[DFT (PBE)] NbTa3Al4 in No. 47: mass per unit volume = 9.187 g/cm3, nearest-neighbor distance averaged over all atoms = 2.827 Å, a = 3.779 Å, cell parameter along the b axis = 4.207 Å, lattice constant c = 8.456 Å, average of the 4 shortest interatomic distances from the Al site = 2.827 Å
[DFT (PBEsol)] InGa in No. 166: mass per unit volume = 6.955 g/cm3, nearest-neighbor distance averaged over all atoms = 3.020 Å, a = 3.292 Å, lattice constant c = 14.08 Å, minimum nearest-neighbour distance for Ga = 3.020 Å
[DFT-LDA] Hf3ZrO8 in No. 25: mass per unit volume = 9.856 g/cm3, nearest-neighbor distance averaged over all atoms = 2.055 Å, a = 3.536 Å, cell parameter along the b axis = 7.071 Å, lattice constant c = 5.085 Å, average of the 4 shortest interatomic distances from the Zr site = 2.068 Å
[DFT (PBE)] Lu2Ni3Si5 in No. 72: mass per unit volume = 7.529 g/cm3, nearest-neighbor distance averaged over all atoms = 2.385 Å, a = 9.576 Å, cell parameter along the b axis = 10.96 Å, lattice constant c = 5.604 Å, average distance from the Ni site to its first coordination shell = 2.389 Å; vs experiment: a = 9.604, b = 11.014, c = 5.512 Å (powder, X-ray diffraction, on the paper's own axes)
[rVV10] ZrMoS4 in No. 10: mass per unit volume = 4.276 g/cm3, nearest-neighbor distance averaged over all atoms = 2.494 Å, a = 5.825 Å, cell parameter along the b axis = 3.475 Å, lattice constant c = 6.052 Å, conventional-cell β = 90.19 deg
[DFT (PBEsol)] spinel HgAl2S4: mass per unit volume = 4.686 g/cm3, nearest-neighbor distance averaged over all atoms = 2.435 Å, a = 10.28 Å, average of the 6 shortest interatomic distances from the Al site = 2.426 Å; vs experiment: density = 4.68 g/cm³ (spinel, metastable high-pressure phase, X-ray density), a = 10.28 Å (spinel, metastable high-pressure phase)
[r2SCAN meta-GGA] ZnScAlO4 in No. 74: mass per unit volume = 4.491 g/cm3, nearest-neighbor distance averaged over all atoms = 1.956 Å, a = 5.839 Å, cell parameter along the b axis = 6.059 Å, lattice constant c = 8.416 Å, average of the 6 shortest interatomic distances from the Sc site = 2.077 Å
[DFT (PBEsol)] Ga3AlAs3P in No. 6: mass per unit volume = 4.628 g/cm3, nearest-neighbor distance averaged over all atoms = 2.408 Å, a = 6.865 Å, cell parameter along the b axis = 3.970 Å, lattice constant c = 6.867 Å, conventional-cell β = 109.4 deg